Calculated properties

Calculations on the scandium manganese cobalt silicide ScMnCoSi2 (No. 119) with r2SCAN meta-GGA yield a reflectance at a wavelength of 450 nm of 45 %, a reflectance at a wavelength of 550 nm of 47 %, a reflectance at a wavelength of 633 nm of 51 % and a reflectance at a wavelength of 650 nm of 51 %. With r²SCAN+rVV10, we obtain for the niobium tungsten sulfide Nb3WS8 (No. 160) a density of states at the Fermi level with spin-orbit coupling of 0.40 per eV per atom and a cohesive energy with SOC of 5.50 eV/atom. Calculations on the Sr-Au-Zn compound SrAu2Zn2 (No. 139) with r2SCAN meta-GGA yield an imaginary part of the interband dielectric function at 0.5 eV of 21, an imaginary part of the interband dielectric function at 0.75 eV of 23, an imaginary part of the interband dielectric function at 1 eV of 32, an imaginary part of the interband dielectric function at 1.25 eV of 35, an imaginary part of the interband dielectric function at 1.5 eV of 30 and an imaginary part of the interband dielectric function at 2 eV of 15. With r2SCAN meta-GGA, we obtain for Cr2Al3 (P4132) a Cr 3d partial density of states at the Fermi level per eV per Cr atom of 0.47 and an Al 3p partial density of states at the Fermi level per eV per Al atom of 0.14. Calculations on LaScP (P4/nmm) with r2SCAN meta-GGA yield an unscreened free-carrier plasma energy ħω_p of 2.23 eV, a lowest principal unscreened plasma frequency of 1.92 eV, an energy of the lowest plasmon mode of 14.29 eV, a solar absorptivity of the opaque material of 56 %, a visible light transmission (VLT) through a 10 nm film of 41 % and a width of the energy range where the principal components of Re ε differ in sign of 0.00 eV. Calculations on Ta2Cs3AsS11 (No. 14) with r²SCAN+rVV10 yield a 3p-projected electron count per S site in the occupied bands of 4.5 and an occupied S 3p band centre relative to the VBM of -2.58 eV. Calculations on PbSb2Te4 (No. 166) with r²SCAN+rVV10 yield a conduction-band effective mass parallel to the ab plane of 0.15 mₑ and a conduction-band effective mass along c of 0.54 mₑ. With r2SCAN meta-GGA, we obtain for the titanium niobium carbide TiNb2C3 (No. 12) a shear modulus of elasticity of 212 GPa, a Young's modulus of 514 GPa, a Poisson's ratio of 0.21, a density ρ of 6.85 g/cm^3, a bulk modulus B of 296 GPa and an AU of 0.10. Calculations on the yttrium platinum silicide Y2Pt6Si (No. 12) with r2SCAN meta-GGA yield a mean atoms-in-molecules (AIM) charge on Y of 1.86 e, a mean atoms-in-molecules (AIM) charge on Pt of -0.89 e and a mean atoms-in-molecules (AIM) charge on Si of 1.59 e. Calculations on the Sc-Ta-Mn compound ScTa3Mn8 (No. 8) with r2SCAN meta-GGA yield a μ0M of 0.36 T and a spin polarization at EF of 36 %. Calculations on the rubidium thallium lead fluoride RbTlPb2F6 (No. 38) with HSE06 hybrid DFT yield a calculated Eg of 4.20 eV. Calculations on the lanthanum yttrium indium nitride La2YInN (No. 123) with r²SCAN+rVV10 yield a lightness (L*) of 77, an a* of -1, a b* value of 7 and a C* (CIELAB color) of 7. Calculations on the lanthanum scandium molybdenum oxide LaScMoO6 (No. 149) with r2SCAN meta-GGA yield a CBM effective mass of 3.40 mₑ. With r2SCAN meta-GGA, we obtain for the Fe-Co-Al compound Fe3Co2Al3 (No. 160) an average volume per atom of 11.6 Å³/atom. Calculations on Ba3CaNb2O9 (P-3m1) with r²SCAN shifted to the HSE06 gap yield an ordinary refractive index at 589 nm of 2.13 and a nc(589 nm) of 2.10. Calculations on the Ti-Ru-Rh compound Ti6Ru5Rh (No. 71) with r2SCAN meta-GGA (remark: metallic, and in good metals electrons carry most of the heat) yield a Pugh's ductility index (B/G) of 2.04, a speed of longitudinal sound waves of 6.61 km s⁻¹, a transverse sound velocity of 3.60 km s⁻¹, an average speed of sound of 4.01 km s⁻¹, a Debye temperature (ΘD) of 491 K and a theoretical minimum κL of 1.3 W/m-K. Calculations on MoW4Cu5Sr10O30 (No. 87) with r²SCAN+U yield a 2p-projected electron count per O site in the occupied bands of 5.1 and an occupied O 2p band centre relative to the VBM of -2.56 eV. With r2SCAN meta-GGA, we obtain for YTiIrO6 (C2/c) a NN Ir–O separation of 1.91 Å, a NN Ti–O separation of 1.92 Å and a NN Y–O separation of 2.27 Å. Calculations on the cesium cerium erbium sulfide Cs3CeEr2S6 (No. 12) with r²SCAN+rVV10 yield a formation energy per atom of -2.15 eV/atom. With r2SCAN meta-GGA, we obtain for the Rh-Au-Zn compound RhAuZn6 (No. 69) an imaginary part of the interband dielectric function at 0.5 eV of 80, an imaginary part of the interband dielectric function at 0.75 eV of 50, an imaginary part of the interband dielectric function at 1 eV of 40, an imaginary part of the interband dielectric function at 1.25 eV of 34, an imaginary part of the interband dielectric function at 1.5 eV of 25 and an imaginary part of the interband dielectric function at 2 eV of 19. Calculations on the barium cobalt boride BaCo4B4 (No. 86) with r2SCAN meta-GGA yield a worst-axis ρ0λ of 32.8 ×10⁻¹⁶ Ω m² and a current spin polarisation P of 93 %. Calculations on the scandium rhodium selenide Sc6RhSe2 (No. 189) with r2SCAN meta-GGA yield a wavelength of the dip in reflectivity of 450 nm and a dip reflectivity R_dip of 35 %. Calculations on the aluminum chromium sulfide AlCr4S8 (No. 216) with r2SCAN meta-GGA yield a volume-normalized absorption cross section of a small nanosphere in water (400–700 nm) of 7.7 μm²/μm³ and a volume-normalized absorption cross section of a small nanosphere in water (700–1350 nm) of 1.9 μm²/μm³. Calculations on the zinc selenide ZnSe (No. 186) with r2SCAN meta-GGA yield a shear modulus of elasticity of 30.0 GPa, a Young's modulus of 78.0 GPa, a Poisson's ratio of 0.30, a density ρ of 5.27 g/cm^3, a bulk modulus B of 65.2 GPa and an AU of 0.17. Experiment gives ZnSe (F-43m) a shear modulus of 29.1 GPa, a Young's modulus of 70.3 GPa (polycrystal, CVD material), a Poisson's ratio of 0.306 (polycrystal, ultrasonic pulse-echo overlap) and a bulk modulus of 61.8 GPa. Experiment gives ZnSe (zincblende, F-43m) a density of 5.262 g/cm³.